DFT results

With DFT (r2SCAN), we obtain for the (0001) surface of Hf5Ge3Si (P63/mcm) a surface energy of 1.94 J/m². Calculations on Al2WO6 (Pnma, #62) with DFT (r2SCAN) yield a shear modulus of 86 GPa and a Young's modulus of 214 GPa. With vdW-DF3-opt2, we obtain for CsCu2Sb (P4/nmm, #129) a volume of 29.5 Å³ per atom. With DFT (r2SCAN), we obtain for ZrIrSi(201) (Pnma, #62) a surface energy of 2.37 J/m². Calculations on ordered In0.5Al0.5O (R-3m, #166) (elements: metals) with DFT (r2SCAN) yield an energy of the cheapest swap of two unlike atoms of 3.52 eV. With r2SCAN+rVV10, we obtain for Sr2BeSb2 (P4_2/mcm, #132) a volume of 29.7 Å³ per atom. Calculations on Ba2Ta2O7(001) (I4/mmm, #139) with band alignment in G0W0 (on r2SCAN's bands) yield an ionisation energy by G0W0 at the most stable face of 4.46 eV and an electron affinity by G0W0 of 0.36 eV. With r2SCAN+U, we obtain for Ba2NdFe3O9 (P-3c1, #165) (remark: 4f moments left out) a largest atomic moment of 3.76 μB, a magnetisation of 0.00 T and a lead of parallel spins over the best other order of -13.9 meV per magnetic atom. Calculations on ZrIrPt2(001) (P4/mmm, #123) with DFT-PBEsol yield a surface energy of 2.82 J/m². Calculations on CoCuGa2Ge (P3m1, #156) with DFT (r2SCAN) yield a calculated band gap of 0.00 eV. With DFT (r2SCAN), we obtain for Os4ZnGa6Si (P2, #3) an electronic permittivity by r2SCAN of 22.03. With r2SCAN+rVV10, we obtain for YI3 (R-3) (no spin) a volume of 42.2 Å³ per atom. As measured, YI3 (R-3) has a volume of 42.23 Å³/atom (293 K, diffraction).